First-principles data

formula, symmetry, system, functional, remark, result, measured
MgCN2, P63/mmc, -, MACE-MPA-0 (machine-learned potential), -, volume 11.5 Å³/atom, -
RhK2O2F, #164, -, PET-OMat-S (machine-learned potential), -, elastic constant C44 42.27 GPa; Poisson's ratio (Hill average) 0.260; longitudinal speed of sound in a polycrystal 5.706 km/s; transverse speed of sound in a polycrystal 3.248 km/s; elastic Debye temperature 441.5 K, -
SiGeO4, #109, -, PBE0, -, calculated band gap 6.02 eV, -
SnHf3H, #221, -, PBEsol, without LO-TO splitting, highest zone-center phonon frequency 886 cm-1, -
InGaAl2N4, Pmm2, -, r2SCAN, -, static dielectric constant 9.5, -
A15 RhNb3, -, "+2% biaxial strain in the (111) plane, other dimensions held", MACE-MPA-0 (machine-learned potential), -, "energy relative to the unstrained cell 17.54 meV/atom; mean in-plane stress, positive in tension 7.728 GPa", -
Sr3S2Te, #164, -, PET-OMAD-S (machine-learned potential), -, shear modulus (Hill average) 28.46 GPa; Young's modulus (Hill average) 70.49 GPa; elastic constant C11 79.39 GPa; elastic constant C12 23.03 GPa; elastic constant C13 31.39 GPa; elastic constant C33 73.92 GPa, -
AlZn2Mo, #123, -, PBEsol, -, density of states within about 0.2 eV of the Fermi level 0.653 states/eV per atom; mean Fermi velocity 3.355 10⁵ m/s; shear modulus (Hill average) 73.09 GPa; Young's modulus (Hill average) 189.0 GPa; elastic constant C11 203.5 GPa; elastic constant C12 132.0 GPa, -
Nb2Zr3HfN6, #187, -, r2SCAN, -, volume 11.5 Å³/atom, -
Bi3PtCa2, #155, -, PET-OMat-S (machine-learned potential), doubtful: this method may have relaxed the cell to another structure than the given one, highest zone-centre vibration of the computed cell 188.1 cm⁻¹, -
Cu2AuPtPd, #8, at 2.5 GPa, PBEsol, -, lowest optical phonon at the zone centre (negative if imaginary) 103.1 cm⁻¹, -
In5CoLu, #123, -, PBEsol, -, density of states within about 0.2 eV of the Fermi level 0.362 states/eV per atom; shear modulus (Hill average) 38.29 GPa; Young's modulus (Hill average) 99.03 GPa; elastic constant C11 135.0 GPa; elastic constant C12 47.16 GPa; elastic constant C13 54.91 GPa, -
AlNiRuHf, #216, -, LDA, -, volume 13.9 Å³/atom, -
Al2Ga3N4P, #8, "+2% biaxial strain in the (010) plane, other dimensions held", PET-OMat-S (machine-learned potential), -, "energy relative to the unstrained cell 11.07 meV/atom; mean in-plane stress, positive in tension 6.628 GPa", -
rutile GeO2, P42/mnm, +0.8% uniaxial strain along [001], PBEsol+D3(BJ), -, volume 9.4 Å³/atom, unstrained GeO2 (P42/mnm): volume 9.23 Å³/atom (diffraction)
Ni3PdC, Pm-3m, -, HISS, -, volume 10.5 Å³/atom, -
tetragonal WBaO4, -, started as C2/c, TASK, -, calculated band gap 5.77 eV, -
YBa2O4, #139, -, vdW-DF2, -, density of states within about 0.2 eV of the Fermi level 1.519 states/eV per atom, -
GaInS2, R3m, -, HSE06, -, density 4.667 g/cm³; mean distance to the nearest neighbour 2.551 Å; lattice constant a 3.591 Å; lattice constant c 23.77 Å; mean distance from the Ga site to its 6 nearest neighbours 2.491 Å, -
IrSc5, #12, -, PET-MAD-S 1.6 (machine-learned potential), without LO-TO splitting, highest zone-center phonon frequency 247 cm-1, -
CdHe2TiF6, #225, -, PBEsol, -, lowest optical phonon at the zone centre (negative if imaginary) 35.49 cm⁻¹; mean electronic relative permittivity 2.416; long-wavelength refractive index (mean over directions) 1.554; birefringence (extraordinary less ordinary index) 0.000, -
FeTa5, #123, +2.4% biaxial strain in the (100) plane, r2SCAN+rVV10, -, net magnetic moment 0.10 μB/atom, -
InPd3Sr2, #166, -, r2SCAN+D3(BJ)-ATM, -, formation energy -0.69 eV/atom, -
CaZnAl4, F-43m, -, r2SCAN, -, volume 19.5 Å³/atom, -
Ir3Fe, #123, +0.75% biaxial strain in the (001) plane, PBEsol, -, volume 13.5 Å³/atom, -
RhRb3H6, #225, -1.6% uniaxial strain along [110], r2SCAN, -, calculated smallest direct gap 3.427 eV, -
Ni2STe, #115, -, PET-OMat-S (machine-learned potential), -, volume 18.9 Å³/atom, -
InAlS2, C2/c, -, PBEsol, without LO-TO splitting, highest zone-center phonon frequency 493 cm-1, -
ZnPt2Sc, #69, -, rSCAN, -, density of states within about 0.4 eV of the Fermi level 0.295 states/eV per atom, -
Y2Pt2Sn, Immm, -, MACE-MPA-0 (machine-learned potential), -, shear modulus (Hill average) 31.22 GPa; Young's modulus (Hill average) 85.10 GPa; Poisson's ratio (Hill average) 0.363; longitudinal speed of sound in a polycrystal 3.767 km/s; transverse speed of sound in a polycrystal 1.747 km/s; elastic Debye temperature 208.1 K, -
V3Ba2O9, #4, +1% biaxial strain in the (001) plane, BEEF-vdW, -, largest spin moment on one atom 0.937 μB, -
Ca3NF3, #11, -, SevenNet-0 (machine-learned potential), -, formation energy -2.83 eV/atom, -